{"formula": "NaTl(IO₃)₂", "sg": "R3, rhombohedral", "xc": "HSE06", "computed energy band gap [eV]": 4.34}
{"formula": "Ba₂ZnCl₆", "sg": "P-62m, hexagonal", "xc": "HSE06", "computed energy band gap [eV]": 5.36}
{"formula": "Ag2HgI4", "sg": "I-42m", "experiment": "Ag2HgI4 (I-4): band gap = 2.45 eV (nanostructure, diffuse reflectance)", "xc": "r2SCAN", "computed energy band gap [eV]": 1.56}
{"formula": "In₅As₃S₃", "sg": "Pmm2, orthorhombic", "xc": "HSE06", "computed energy band gap [eV]": 0.97}
{"formula": "Cs₃Pb₂I₂Br₅", "sg": "I4/mmm, tetragonal", "xc": "DD-RSH-CAM with spin-orbit coupling", "computed energy band gap [eV]": 2.39}
{"formula": "LiGaTeS", "sg": "Pna2₁, orthorhombic", "xc": "HSE06", "computed energy band gap [eV]": 3.03}
{"formula": "Hg₃In₂Se₅I₂", "sg": "P1, triclinic", "xc": "an optimally tuned hybrid with spin-orbit coupling", "computed energy band gap [eV]": 1.83}
{"formula": "Rb2IrInH6", "sg": "Fm-3m", "xc": "HSE06", "computed energy band gap [eV]": 1.86}
{"formula": "ordered Mg₀.₄Hg₀.₄Zn₀.₂", "sg": "P4/m, tetragonal", "xc": "r2SCAN", "computed energy band gap [eV]": 0.00}
{"formula": "Rb₃SnBiH₂", "sg": "R3m, rhombohedral", "xc": "HSE06", "computed energy band gap [eV]": 0.97}
{"formula": "Tl₂Cu₂HfS₄", "sg": "C2/m, monoclinic", "xc": "r2SCAN", "computed energy band gap [eV]": 0.59}
{"formula": "Na₂AgBi", "sg": "Cmcm, orthorhombic", "xc": "r2SCAN", "computed energy band gap [eV]": 0.71}
{"formula": "Na₃(NH₂)₂Br", "sg": "P-1, triclinic", "xc": "HSE06+D3", "computed energy band gap [eV]": 3.74}
{"formula": "Rb₂PtH₃I₃", "sg": "P31m, trigonal", "xc": "HSE06", "computed energy band gap [eV]": 4.09}
{"formula": "MgIn₂Se₂S₂", "sg": "R-3m, rhombohedral", "xc": "DD-RSH-CAM with spin-orbit coupling", "computed energy band gap [eV]": 2.62}
{"formula": "Mg2ZnTeO6", "sg": "R3", "xc": "an optimally tuned hybrid with spin-orbit coupling", "computed energy band gap [eV]": 5.34}